| Crystal | Space group | System | Functional | Remark | Result | expt. |
|---|---|---|---|---|---|---|
| monoclinic ordered HgSn₀.₅Si₀.₅P₂ | C2 | - | PBEsol | - | volume 22.9 Å³ per atom | - |
| Mg3La3Pt2Pd | P-62m | +0.5% biaxial strain in the (0001) plane | r2SCAN | - | volume 23.7 Å³ per atom | - |
| fcc Ir | Fm-3m | - | PBEsol | - | elastic constant C44 283.7 GPa; Poisson's ratio (Hill average) 0.241; longitudinal speed of sound in a polycrystal 5.617 km/s; transverse speed of sound in a polycrystal 3.281 km/s; elastic Debye temperature 448.5 K | C44 268.82 GPa (single crystal, 298 K), Poisson's ratio 0.262 (fcc, 298 K, annealed), longitudinal speed of sound 5.38 km/s (298 K), transverse speed of sound 3050 m/s (fcc), Debye temperature 425 K (fcc, 0 K) |
| orthorhombic ZnCu₂SiS₂Se₂ | Fmm2 | at 4 GPa | revM06 | - | calculated smallest direct gap 3.850 eV | - |
| NaHgPS4 | I-4 | - | r2SCAN | - | electron effective mass 0.50 electron masses | - |
| TiZnAl | P63/mmc | - | MACE-MPA-0 (machine-learned potential) | - | shear modulus (Hill average) 90.86 GPa; Young's modulus (Hill average) 216.4 GPa; elastic constant C11 253.2 GPa; elastic constant C12 54.78 GPa; elastic constant C13 66.66 GPa; elastic constant C33 177.2 GPa | - |
| Ga3AlAs3Sb | R3m | -1.2% biaxial strain in the (0001) plane | HSE06 | - | lattice constant a 4.046 Å; lattice constant c 40.45 Å; density 5.062 g/cm³; mean distance to the nearest neighbour 2.472 Å; shortest distance from Al to its first shell of neighbours 2.468 Å; longest distance from Al to its first shell of neighbours 2.662 Å | - |
| triclinic CH₈N₄O₄Te | P1̄ | +1% biaxial strain in the (100) plane | r2SCAN+D3(BJ) | - | lattice constant a 6.772 Å; lattice constant b 7.071 Å; lattice constant c 7.874 Å; density 2.664 g/cm³; mean distance to the nearest neighbour 1.238 Å; shortest distance from N to its first shell of neighbours 1.011 Å | - |
| LiSc2RuO6 | C2/m | - | TASK | - | largest spin moment on one atom 2.128 μB | - |
| triclinic C₆H₁₂N₂PdS₄ | P1̄ | at 6 GPa | HSE06+D3 | - | calculated band gap 3.11 eV | - |
| rock-salt ZnS | Fm-3m | -0.8% biaxial strain in the (001) plane | r2SCAN+D3(BJ) | - | energy relative to the unstrained cell 1.316 meV/atom; mean in-plane stress, positive in tension -1.432 GPa | - |
| C4H6I2N2Zn | Cmcm | at 2 GPa | RS-DDH | - | calculated band gap 6.22 eV | - |
| tetragonal MoErO₄ | I4₁/amd | - | MACE-MPA-0 (machine-learned potential) | without LO-TO splitting | highest zone-center phonon 832 cm⁻¹ | - |
| Ba3Cr2O8 | R-3m | +0.75% biaxial strain in the (10-10) plane | SevenNet-0 (machine-learned potential) | - | energy relative to the unstrained cell 0.425 meV/atom; mean in-plane stress, positive in tension 0.567 GPa | - |
| rutile-type NiF₂ | - | - | SevenNet-0 (machine-learned potential) | - | lowest optical phonon at the zone centre (negative if imaginary) 71.24 cm⁻¹ | - |
| RhCu2Al4 | Cmmm | - | LDA | - | density of states within about 0.2 eV of the Fermi level 0.243 states/eV per atom | - |
| cubic Pd₇Nb | Fm3̄m | at 3 GPa | SevenNet-l3i5 (machine-learned potential) | - | volume 15.4 Å³ per atom | - |
| Lu2Sc6SbAs7 | Imm2 | - | PBEsol | - | volume 21.0 Å³ per atom | - |
| monoclinic NiPt₂Fe₄Mn | P2/m | P2/m order | PBEsol | doubtful: it relaxed to a cell whose proportions differ from the given one's by over 8% | magnetic moment 1.81 μB per atom | - |
| rhombohedral AgF₂H | R3̄m | +2% biaxial strain in the (0001) plane | rSCAN | - | volume 13.9 Å³ per atom | - |
| orthorhombic Pd₄V₃Ta | Pmm2 | - | PBEsol | - | volume 14.4 Å³ per atom | - |
| rhombohedral VMgN₂ | R3̄m | spins ferromagnetic | PBEsol | - | bulk modulus 227 GPa | - |
| monoclinic Mg₅CaSe₆ | C2/m | +0.8% biaxial strain in the (100) plane | HSEsol | - | calculated smallest direct gap 3.179 eV | - |
| hexagonal AuCaAs | P6₃mc | - | LDA | doubtful: it includes the strain energy of another functional's geometry | formation energy -0.92 eV per atom | - |
| TiMoCo3Pt3 | P-4m2 | - | EAM (force field) | - | volume 13.8 Å³ per atom | - |
| cubic OsLaRa₂O₆ | Fm3̄m | - | PBEsol | - | magnetic moment 0.28 μB per atom | - |
| monoclinic PtZr₂HfSe₈ | P2/m | - | rev-vdW-DF2 | - | volume 23.8 Å³ per atom | - |
| NbS2 | R3m | - | HSE06+D3(BJ) | doubtful: it includes the strain energy of another functional's geometry | formation energy -1.22 eV per atom | NbS2 (phase not stated): formation enthalpy -356 kJ/mol, or -1.23 eV/atom (298.15 K) |
| trigonal Ba₆SbP₅ | P31m | - | r2SCAN+D3(BJ) | doubtful: it includes the strain energy of another functional's geometry | formation energy -1.19 eV per atom | - |
| monoclinic Ag₅Sc | C2/m | +2% biaxial strain in the (010) plane, other dimensions held | r2SCAN | - | density of states within about 0.2 eV of the Fermi level 0.467 states/eV per atom; energy relative to the unstrained cell 8.088 meV/atom; mean in-plane stress, positive in tension 3.408 GPa | - |
| orthorhombic AlAgS₂ | Pna2₁ | +3% uniaxial strain along [001] | HSE12s | - | calculated band gap 3.34 eV | unstrained AlAgS2 (I-42d): band gap 3.13 eV (single crystal, room-temperature gap) |
| monoclinic FeLiBr₂I₂ | C2 | -0.75% biaxial strain in the (001) plane | r2SCAN | - | largest spin moment on one atom 3.800 μB; energy relative to the unstrained cell 0.203 meV/atom; mean in-plane stress, positive in tension -0.122 GPa | - |